formula  symmetry  case  functional  remark  result  experiment
Ba1 Pb1  #63  (010) surface plane, 19.4 Å thick  PW91  doubtful: it includes the strain energy of another functional's geometry  γ<sub>surf</sub> 0.26 J m⁻²  -
SnO (tin monoxide)  #31  atomically thin sheet, 3L  HSE06@PBE  -  calculated energy band gap 2.47 eV  SnO (P4/nmm): optical gap 4.2 eV (nanostructure, 1 layer, electron energy-loss onset)
S2 Se2 Sn1 Ta1  #6  atomically thin sheet, 1 layer thick  r2SCAN+SOC  doubtful  work function 5.41 eV  -
wurtzite boron phosphide  -  -  DFT-PBEsol  doubtful  ε<sub>s</sub> 9.4  BP (phase not stated): static permittivity 11 (zero frequency)
In4Ga2Se3S3  Cm  -  PBE+D3(BJ)  -  mean interatomic distance between gallium and its 4 nearest neighbouring atoms 2.500 angstrom  -
cadmoselite (cadmium selenide)  -  (10-10) surface plane, 15.2 Å thick  DFT (LDA)  -  ionization energy 5.96 eV  CdSe (P63mc): ionisation energy 6.65 eV
HfZr2CN2  I4mm  -  SevenNet-l3i5 (machine-learned potential)  -  atomic volume 12.4 Å³ per atom  -
Cu1 Mg1 O3  #148  (0001) surface plane, 4.6 Å thick  DFT-r2SCAN  -  γ<sub>surf</sub> 1.17 J m⁻²  -
Ga1 In5 N6  #156  -  DFT-PBEsol  -  a 3.477 angstrom; c 16.95 angstrom  -
LiTi2S4  Fd-3m  neutral S-on-Li antisite, 28-atom cell  DFT-PBEsol  -  average displacement of first-nearest-neighbor atoms away from the defect site 0.069 angstrom; maximum host-atom displacement 0.262 angstrom  -
Si4GeC3  P-43m  -  DFT-PBE  -  atomic volume 12.8 Å³ per atom  -
In2 N5 Sc3  #71  -  DFT-PBEsol  doubtful  conduction-band effective mass 0.46 m_e  -
Ga1 In3 P4  #8  (010) surface plane, 4.1 Å thick  DFT-r2SCAN  -  γ<sub>surf</sub> 0.59 J m⁻²  -
HfTe2  P63mc  sheet, 2 layers  DFT (LDA)  doubtful  work function 5.00 eV  -
Al5 As3 P1 Sb1  #44  (010) surface plane, 8.2 Å thick  PET-MAD-S 1.6+D3(BJ) (machine-learned potential)  -  γ<sub>surf</sub> 0.92 J m⁻²  -
Al1 O4 Sc1 Zn1  #160  (11-20) surface plane, 8.0 Å thick  DFT-PBE  -  ionization energy 5.76 eV  -